Formula, Symmetry, Functional, Cell volume per atom [A^3/atom], experiment
YMgAl, P63/mmc, PBEsol, 23, -
Mg3WO5, C2/m, r²SCAN+U, 11, -
Mg2InB2, "P6_3/mmc, No. 194", r2SCAN, 14, -
ZrNb2WO4(AsO4)4, "Pm, No. 6", r²SCAN+rVV10, 16, -
Mo2O3(PO4)2, "Fmm2, No. 42", r²SCAN+U, 14, Mo2O3(PO4)2 (Pnma): volume 13.79 Å³/atom (diffraction)
KAu4Ga6, "I4/mmm, No. 139", r2SCAN, 20, -
LiBaMnBi3, "P4/nmm, No. 129", r²SCAN+rVV10, 30, -
NaLiB2C2, "P6_3/mmc, No. 194", r2SCAN, 9, -
W2RhPt3, "Cm, No. 8", r2SCAN, 15, -
CsCoGe2O6, "P-31m, No. 162", r²SCAN+U, 15, -
Sr2Pb3Si3O11, "P-6, No. 174", r2SCAN, 16, -
Tm3O4F, "C2/m, No. 12", r2SCAN, 14, -
C38-type MnAlGe, -, r2SCAN, 15, volume 15.15 Å³/atom (diffraction)
Li4RuH6, "R-3c, No. 167", r²SCAN+rVV10, 8, -
Be6Al4Si8C11N4, "Cm, No. 8", r²SCAN+rVV10, 9, -
CsKSn2O3, "R-3m, No. 166", r²SCAN+rVV10, 23, -